compound, space group, system, theory, remark, net magnetic moment μ [μ_B/atom], measured
ScMn2 intermetallic, "Fd-3m, #227", lattice fixed to that of HoMn2, PBEsol+SOC, doubtful, 0.16, -
quaternary Heusler MnRhCoSn, -, -, PBEsol+SOC, -, 1.25, "saturation moment per atom 1.208 μB (5 K, SQUID magnetometry)"
BaSrCaRuO6, "F-43m, #216", -, PBEsol, not the ground state, 0.19, -
strontium vanadium selenide Sr3V2Se7, "I4/mmm, #139", at 4.5 GPa, HSE06, -, 0.19, -
manganese rhodium arsenide MnRhAs, "P-62m, #189", moments aligned in the same direction, rMS-RPBEl, -, 1.15, -
titanium vanadium niobium oxide TiV2NbO8, "P2/m, #10", -, r2SCAN, -, 0.25, -
Co4Ni3Ag, P-4m2, -, r2SCAN, -, 1.16, -
Heusler NbCo2Al, "Fm-3m, #225", -1% strain applied along the [001] axis, vdW-DF-cx, -, 0.50, unstrained NbCo2Al (Fm-3m): saturation moment per atom 0.338 μB (at 4.2 or 5 K)
gadolinium yttrium phosphide GdYP2, "R-3m, #166", -, PBEsol, -, 1.74, -
Mn13Co2 intermetallic, "C2/m, #12", at 5 GPa, PBEsol, doubtful, 0.11, -
Cs2NaCrF6, Fm-3m, -, HSE06, -, 0.30, -
gadolinium titanium oxide GdTiO3, "P63/mmc, #194", -, PBEsol+SOC, -, 1.35, "GdTiO3 (phase not stated): saturation moment per atom 1.2 μB (4.2 K, saturation at 6.0 T, magnetization)"
VPd3 intermetallic, "P63/mmc, #194", +1.5% biaxial strain parallel to (0001), rVV10, -, 0.29, -
niobium ruthenium iridium oxide Nb2RuIrO8, "Imm2, #44", +1% biaxial strain parallel to (001), PBEsol, -, 0.08, -
MoMn2Al5 intermetallic, "I4/mmm, #139", -, HSE06, -, 0.85, -
FeCo10Ni, Pmm2, at 5 GPa, PBEsol, -, 1.56, -
vanadium germanide V5Ge3, "P63/mcm, #193", -, MS-PBEl, doubtful, 0.26, -
CoNi5 intermetallic, "P4/mmm, #123", "under biaxial strain of +1.5% in the (001) plane, other dimensions fixed", AM05, -, 0.79, -
Co4Cu3, I4/mmm, on the lattice of Co4Pt3, PBEsol, -, 0.95, -
Fe14AlSn, Cmmm, -1% biaxial strain in the (010) plane, PBEsol, -, 1.81, -
Mg2GdPt9 intermetallic, "R-3m, #166", -, OFR2, -, 0.58, -
SmCuO2, R-3m, -, PBEsol+SOC, -, 1.24, -
Mn2SiGe, P21, -0.8% biaxial strain in the (001) plane, PBEsol, -, 0.49, "unstrained MnSi0.5Ge0.5 (alloy, B20 cubic chiral, P213): saturation moment per atom 0.5 μB (high-field magnetization)"
Mn3NP, "Cmcm, #63", FM ordering, HSE06, -, 2.60, -